First-principles data

compound; symmetry; case; functional; workfunction [eV]; observed
Al8Si(110) surface; I4/mmm, No. 139; terminated by 3 Al over Al2Si; DFT-r2SCAN; 4.34; -
La2Rh5B4(001) surface; Fmmm, No. 69; terminated by half a plane of Rh over La; DFT-r2SCAN; 3.57; -
YbCuPb(0001) surface; P63/mmc, No. 194; terminated by half a plane of Yb over CuPb; DFT-r2SCAN; 2.66; -
ThNi2B2C(001) surface; I4/mmm, No. 139; terminated by ThC over B; DFT-r2SCAN; 2.95; -
YIrIn5(001) surface; P4/mmm, No. 123; terminated by half a plane of Ir over 2 In; DFT-r2SCAN; 4.33; -
Ca3RuO6(10-11) surface; R-3, No. 148; terminated by O over Ca; DFT-r2SCAN; 4.59; -
UNiGa; P-62m; (0001) surface, ending in U3Ni over Ni2Ga3; DFT-r2SCAN; 3.17; -
Sc9Te2(010) surface; Cmc21, No. 36; terminated by Sc over 3 Sc; DFT-r2SCAN; 3.29; -
SrMo6S8(10-11) surface; R-3, No. 148; terminated by S over MoS; DFT-r2SCAN; 5.48; -
La2Ti3VO10(103) surface; I-4m2, No. 119; terminated by O over Ti2O2; DFT-r2SCAN; 3.76; -
Cr; Pm-3n; (110) surface, ending in half a plane of Cr over Cr; DFT-r2SCAN; 3.95; Cr (Im-3m): work function 4.5 eV
YTiRuSi2(001) surface; I-4m2, No. 119; terminated by half a plane of Si over TiRu; DFT-r2SCAN; 4.60; -
Zr6O(10-10) surface; P-31m, No. 162; terminated by 2 Zr over Zr2O; DFT-r2SCAN; 3.04; -
CaYPd4In2(10-11) surface; P-6m2, No. 187; terminated by In over Y; DFT-r2SCAN; 3.43; -
Y5Hf3N8(01-12) surface; R-3m, No. 166; terminated by 2 N over Y3Hf; DFT-r2SCAN; 1.47; -
Mg2Ir5SiB2(210) surface; P4/mbm, No. 127; terminated by MgIr2 (out of Mg2Ir3Si) over Mg; DFT-r2SCAN; 4.65; -
WMo2Al(011) surface; Ama2, No. 40; terminated by half a plane of Mo over Mo2Al; DFT-r2SCAN; 4.21; -
ZrNiAl-type TbPdAl(11-21) surface; -; terminated by Al over Pd; DFT-r2SCAN; 4.00; -
La6SiSe2S3(001) surface; C2/m, No. 12; terminated by S over La and Se; r2SCAN+rVV10; 3.48; -
Sr2CaBN3(101) surface; P4/mmm, No. 123; terminated by half a plane of Ca over Sr; DFT-r2SCAN; 2.23; -
CaMo6S8(10-11) surface; R-3, No. 148; terminated by half a plane of Ca over S; DFT-r2SCAN; 4.62; -
CaIn(001) surface; I4/mmm, No. 139; terminated by Ca over 4 In; DFT-r2SCAN; 2.69; -
NiSnTe; Pmn21; (001) surface, ending in half a plane of Ni over Sn; DFT-r2SCAN; 4.46; -
Fe5B3(110) surface; I4/mcm, No. 140; terminated by B over Fe4B2; DFT-r2SCAN; 5.06; -
LaFeRhGe2; I-4m2; (101) surface, ending in half a plane of La over Fe; DFT-r2SCAN; 2.79; -
Mn3C2; R-3c; (10-11) surface, ending in Mn over C, Mn and C; DFT-r2SCAN; 4.18; -
HfPtAl(11-22) surface; P-62c, No. 190; terminated by Pt over HfPt; DFT-r2SCAN; 4.25; -
FeNi5(131) surface; Cmmm, No. 65; terminated by FeNi5 over FeNi5; DFT-r2SCAN; 4.98; -
Sc4PtAg2In; R-3m; (01-12) surface, ending in Ag over Sc; DFT-r2SCAN; 3.09; -
Sc4BBi2(101) surface; I4/mmm, No. 139; terminated by half a plane of Bi over Sc; DFT-r2SCAN; 3.52; -
YPt2Ge2(100) surface; P4/nmm, No. 129; terminated by YPt2Ge2 over YPt2Ge2; DFT-r2SCAN; 4.25; -
Zr4NbC5; I4/mmm; (101) surface, ending in half a plane of Zr over C and Nb; DFT-r2SCAN; 3.51; -